Calculated properties

In the lab, NbO2 (I41/a) shows a formation enthalpy of -796.2 kJ/mol (298 K). α-niobium(IV) oxide was studied in BEEF-vdW, where its formation energy equals -2.53 eV atom⁻¹.

skutterudite iridium triarsenide was studied in B3LYP, where its formation energy equals -0.47 eV atom⁻¹.

Ba4Ge3S9Cl2 [P63] was studied in r2SCAN meta-GGA, where its formation energy equals -1.61 eV atom⁻¹.

orthorhombic BaHo2CuO5 [No. 62] was studied in HSE06 hybrid DFT, where its formation energy equals -2.85 eV atom⁻¹.

In experiments on LaC2 (I4/mmm), the formation enthalpy is -17 kcal/mol, or -0.246 eV/atom (298 K). tetragonal lanthanum carbide [No. 139] was studied in B3LYP, where its formation energy equals -0.33 eV atom⁻¹.

Experiment gives MgNb2O6 (Pbcn) a formation enthalpy of -2576 kJ/mol (powder, DSC heat of reaction of MgO with Nb2O5). columbite magnesium metaniobate was studied in DFT (PBEsol), where its formation energy equals -2.79 eV atom⁻¹.

Within r2SCAN+rVV10, 2-manganese tetraphosphide is found to have a formation energy of -0.38 eV atom⁻¹.

Within r2SCAN0, monoclinic Tl3CuNb2Se12 [No. 14] is found to have a formation energy of -0.60 eV atom⁻¹.

In experiments on YOs2 (P63/mmc), the formation enthalpy is -74.4 kJ/mol (powder, direct synthesis calorimetry at 1473 K). Within r2SCAN meta-GGA, C14 YOs2 [No. 194] is found to have a formation energy of -0.33 eV atom⁻¹.

Within vdW-DF-cx, orthorhombic cerium tritelluride (CeTe3) [No. 63] is found to have a formation energy of -0.98 eV atom⁻¹.

AuCu3-type LuPd3 was studied in MACE-MPA-0 (a learned potential that was trained on PBE), at its own relaxed structure and not DFT's, where its formation energy equals -0.94 eV atom⁻¹.

When Mn5Si3 (P63/mcm) is measured, the formation enthalpy is -200.9 kJ/mol (298 K). hexagonal Mn5Si3 [No. 193] was studied in optB88-vdW, where its formation energy equals -0.27 eV atom⁻¹.

In experiments on BaF2 (Fm-3m), the formation enthalpy is -1200 kJ/mol (298 K). cubic BaF2 [Fm-3m] (on the r2SCAN structure) was studied in RPA, where its formation energy equals -4.13 eV atom⁻¹.

Experimentally, GeS2 (phase not stated) has a formation enthalpy of -125.4 kJ/mol (298 K). orthorhombic germanium disulphide was studied in r2SCAN+D4, where its formation energy equals -0.40 eV atom⁻¹.

In experiments on Ga2O3 (C2/m), the formation enthalpy is -1079 kJ/mol, or -2.237 eV/atom. Within BEEF-vdW, with its ensemble's spread, monoclinic gallium sesquioxide is found to have a formation energy of -1.82 eV atom⁻¹.

Measurements on Zn3P2 (P42/nmc) find a formation enthalpy of -159 kJ/mol (tetragonal, 298 K). α-trizinc diphosphide [No. 137] was studied in LAK, where its formation energy equals -0.34 eV atom⁻¹.